First-principles data

| Compound | Symmetry | Case | experiment | Method | Remark | Result |
|---|---|---|---|---|---|---|
| TaNi7 | Fm-3m | - | - | DFT-LDA | doubtful | maximum local spin moment 0.000 μB |
| Y2Ru2O7 | Fd-3m | -1.5% uniaxial strain along [001] | unstrained Y2Ru2O7 (cubic pyrochlore, Fd-3m): ordered moment 1.36 μB (for Ru, neutron powder diffraction) | HSE06 hybrid DFT | doubtful: the cells may be in different spin or electronic states, so their differences needn't come from the stated change | maximum local spin moment 0.064 μB |
| C8H32N4O16P4 | I-4 | at 1 GPa | - | HSE06+D3(BJ) | - | cell volume per atom 8 Å³ per atom |
| TaPbSe2 | P63/mmc | - | - | r2SCAN meta-GGA | - | ρ 9.241 g/cm3; average nearest-neighbour interatomic distance 2.711 angstrom; lattice constant a 3.468 angstrom; c 18.84 angstrom; Pb-site bond length averaged over the 2 nearest neighbours 3.063 angstrom |
| Cd2GeSe4 | Ama2 | - | - | MACE-MPA-0 (machine-learned potential) | - | G_VRH 9.10 GPa; Young's modulus E in the Hill approximation 24.09 GPa; frequency of the highest optical mode at Γ in the computed cell 249.2 cm-1; energy relative to the I-42m ordering 81.45 meV per atom; Poisson's ratio (Hill) 0.323; polycrystalline longitudinal sound velocity 2.641 km/s |
| ZnHfN2 | I41/amd | - | - | r2SCAN meta-GGA | - | conduction-band effective mass 0.39 m0 |
| Ag2CuAl2 | I4mm | - | - | r2SCAN meta-GGA | - | calculated band gap 0.0 eV |
| MgY3Rh3Zn2 | Amm2 | - | - | DFT (PBEsol) | - | cell volume per atom 19 Å³ per atom |
| MnPd4 | P-1 | - | - | r2SCAN meta-GGA | - | near-Fermi-level density of states (DOS, window half-width ≈ 0.4 eV) 0.974 states/eV per atom; maximum local spin moment 4.187 μB |
| C10H8BrNO2S | P-1 | - | - | HISS | - | calculated band gap 5.0 eV |
| lead(IV) sulfide | P63mc | - | - | HSE12s | - | calculated band gap 0.7 eV |
| C22H24S2 | P-1 | - | - | DFT-LDA | doubtful | conduction-band effective mass 4.77 m0 |
| Cs2CdSi | Cmcm | lattice fixed to that of Cs2ZnSi | - | HSE06 hybrid DFT | - | calculated band gap 0.6 eV |
| AgGe2Te3 | C2/c | - | - | MACE-MPA-0 (machine-learned potential) | - | polycrystalline transverse sound velocity 1.770 km/s; Debye temperature derived from elastic moduli 197.6 K |
| Y5Mn3Sb8 | R-3m | - | - | MACE-MPA-0 (machine-learned potential) | - | cell volume per atom 27 Å³ per atom |
| SrMg2Nb2O8 | R3m | - | - | r2SCAN meta-GGA | - | conduction-band effective mass 0.57 m0 |
| Nb3MoN2 | P3m1 | - | - | HSE06 hybrid DFT | - | lowest ω_opt(Γ) (< 0 if imaginary) 60.49 cm-1 |
| ordered MoReS3.5Se0.5 | P3m1 | under an applied pressure of 1.5 GPa | - | vdW-DF3-opt1 | - | near-Fermi-level density of states (DOS, window half-width ≈ 0.4 eV) 0.518 states/eV per atom |
| PbSnS2 | Amm2 | -0.5% biaxial strain in the (001) plane | - | HSE06 hybrid DFT | - | conduction-band effective mass 0.21 m0 |
| SrIn2As2 | R-3m | lattice fixed to that of SrAl2As2 | - | DFT-LDA | - | calculated band gap 0.3 eV |
| In3Ga3PSb5 | Pmm2 | - | - | r2SCAN meta-GGA | - | cell volume per atom 24 Å³ per atom |
| InSiTe3 | P-31m | - | - | rev-vdW-DF2 | - | cell volume per atom 31 Å³ per atom |
| Co3As | Pm-3n | - | - | DFT (PBEsol) | - | cell volume per atom 11 Å³ per atom |
| C8H9NSe | P-1 | +1.5% biaxial strain parallel to (001) | - | HSEsol | - | calculated band gap 2.8 eV |